Calculated properties

orthorhombic W5Mo2(100) (Fmmm), 7.9 Å thick film by PBE => average distance from each atom to its closest neighbor 2.588 Å, film thickness (nucleus to nucleus) 6.162 Å, minimum distance between any two atoms 2.490 Å
HfAl (P-6m2), (11-20) surface, 10.7 Å film by r2SCAN+D3(BJ)-ATM => surface energy 1.63 J/m2
hexagonal tripotassium antimonide(0001), 5.3 Å thick film by LDA => theoretical energy gap 0.52 eV; vs measured: bulk K3Sb (α, P63/mmc): band gap = 1.1 eV
rhombohedral Li2TaSbO6 (R3), V_Sb⁰ defect, 40-atom supercell, elemental reference states by MACE-MPA-0 (machine-learned potential) => E_form 11.73 eV
monoclinic W2Cr5(110) (C2/m), 12.0 Å thick film by PBEsol (remark: doubtful) => vacuum work function 4.51 eV
orthorhombic nickel monogermanide by PBEsol => volume per atom 13.1 Å³/atom; vs measured: volume = 13.40 Å³/atom (diffraction)
rock-salt ZnO (Fm-3m), (110) surface, 7.6 Å film by PBEsol+D3(BJ) (remark: doubtful: it includes the strain energy of another functional's geometry) => surface energy 2.36 J/m2
monoclinic Li3AlGa2S3Se3 (Cm) by MACE-MPA-0 (machine-learned potential) => formation energy per atom -0.91 eV per atom
orthorhombic Fe3NiB2(110) (Fmm2), 3.6 Å thick film by PBEsol => degree of spin polarisation around EF -37.77 %, maximum local spin moment 2.408 μ_B
MoSi2-type AlAu2 (I4/mmm), (001) surface, 4.4 Å film by r²SCAN (remark: doubtful) => electronic density of states near the Fermi level (within about 0.2 eV) 0.346 states/eV per atom
hexagonal ordered Mg0.5Zn0.5Se (P6_3mc) by rSCAN (remark: doubtful: it includes the strain energy of another functional's geometry) => formation energy per atom -1.14 eV per atom
tetragonal tin(II) oxide by LDA (remark: doubtful: it includes the strain energy of another functional's geometry) => formation energy per atom -1.61 eV per atom; vs measured: formation enthalpy = -285.8 kJ/mol (298 K)
RuNi, thin film exposing the (110) face, slab thickness ca. 9 Å, Miller indices {100} in the underlying cubic lattice, Fe substitution at the outermost Ru positions by PW91 => total magnetic moment per atom 0.82 μB/atom
rhombohedral MgSnBi2 (R3m) by SevenNet-l3i5 (machine-learned potential) => min. optical phonon freq. at Γ (imag. as negative) 21.81 cm⁻¹
Ga4NPAs2 (I-4), O substituting for N, 1 in 4 by PBE (remark: doubtful: it includes the strain energy of another functional's geometry) => substitution energy E_sub -1.71 eV
Pd2GeSi (Pmn21) by PET-OMat-S (machine-learned potential) => shear modulus (VRH average) 44.80 GPa, E_Hill 121.0 GPa
monoclinic HfGe2Si3N8 (C2), V_Si⁰ defect (site 1 of 2), 28-atom supercell, elemental reference states by LDA (remark: doubtful: it includes the strain energy of another functional's geometry) => E_form 6.33 eV
monoclinic indium digermanate(110), 16.0 Å thick film by HSE06 => EA 5.46 eV
D019 Ti3Sn (P63/mmc), (0001) surface, 7.0 Å film by LDA (remark: doubtful: it includes the strain energy of another functional's geometry) => surface energy 1.92 J/m2
monoclinic ZrTaNbGa9 (Cm) by PET-OMat-S (machine-learned potential) => shear modulus (VRH average) 73.13 GPa, E_Hill 180.8 GPa, largest normal-mode wavenumber at the simulation cell's Brillouin-zone center 266.6 cm⁻¹, energy of mixing ΔE_mix (reference states: ZrTa2Ga9 and ZrNb2Ga9, both in space group C2/m) -0.137 meV atom⁻¹
hexagonal MoRu3Si4 (P-6m2) by AM05 (remark: doubtful: it includes the strain energy of another functional's geometry) => energy of mixing ΔE_mix (reference states: RuSi and MoSi, both in space group P-6m2) -14.99 meV atom⁻¹
trigonal SnGeSi (P3m1), Bi_Ge defect (next to 3 Ge and 1 Sn), sublattice concentration 1/8 by LDA (remark: doubtful: it includes the strain energy of another functional's geometry) => substitution energy E_sub 0.80 eV
cubic ZnMn2Se4 (Fd-3m) by PBEsol => volume per atom 20.4 Å³/atom
monoclinic ordered Sc0.25In0.25Al0.5N (Pm) by PBE => CBM effective mass 0.25 m₀